Computed values

ZrTi2SnTe8 (C2/m, monoclinic), [010] axis strained uniaxially by -1.5% by PBE+D3(BJ) => unit-cell parameter a 12.67 Å, cell length b 7.697 Å, unit cell dimension c 9.240 Å, density ρ 6.571 g/cc, avg. NN distance rNN 2.793 Å, shortest Sn–X distance (X in the first shell) 2.937 Å
AuZn2Sn2 (Ccc2, orthorhombic), [010] axis strained uniaxially by -0.75% by PBE => cell volume per atom 22.0 A^3/atom
ordered Mg0.5Zn0.5O (P-4m2, tetragonal) by PBEsol => cell volume per atom 11.8 A^3/atom
InB3N2As2 (Imm2, orthorhombic) by PBE+D3(BJ) => formation enthalpy 0.37 eV/atom
In3Al3N4P2 (P3m1, trigonal), at 6 GPa by vdW-DF-cx => DOS within ~0.4 eV of EF 0.088 states/eV per atom
ZrTi4N5 (R-3m), +2% uniaxial strain along [0001], other dimensions held by PBEsol => DOS within ~0.2 eV of EF 0.418 states/eV per atom, strain energy 5.743 meV atom⁻¹, σ (uniaxial, tension positive) 9.555 GPa
Na5LiS6 (Amm2, orthorhombic) by PBEsol => longest S–neighbour distance in the first coordination sphere 2.164 Å
MgCdZn2O4 (Pm), -1% uniaxial strain along [001] by PBE+D3 => theoretical lowest direct bandgap 0.767 eV
Co2NiSi6 (I4/mmm, tetragonal), [100] axis strained uniaxially by -1% by r²SCAN => DOS within ~0.2 eV of EF 0.230 states/eV per atom, strain energy 0.948 meV atom⁻¹, σ (uniaxial, tension positive) -2.339 GPa
Ga2AlN3 (P3m1, trigonal), (0001) in-plane biaxial strain of -0.5% by GLLB-SC => theoretical bandgap 3.89 eV [expt.: Ga2AlN3 (alloy, P63mc): band gap = 4.09 eV (film, photoluminescence peak)]
InB3N4 (Pmm2, orthorhombic) by PBE+D3(BJ) => lowest zone-center optical phonon frequency (negative if imaginary) -245.5 1/cm
SiCO4 (C2221, orthorhombic) by LDA => electron band mass 0.57 mₑ
Fe2RhPtB4 (Pm, monoclinic) by PBEsol => total magnetic moment per atom 0.12 μB per atom
Sn3STe2 (I4/mmm, tetragonal) by r²SCAN => cell volume per atom 29.8 A^3/atom
Na3CuI4 (R-3m, rhombohedral), at 0.5 GPa by HSEsol => theoretical bandgap 3.29 eV
FePO3 (R3m, rhombohedral) by PBE+U => total magnetic moment per atom 0.00 μB per atom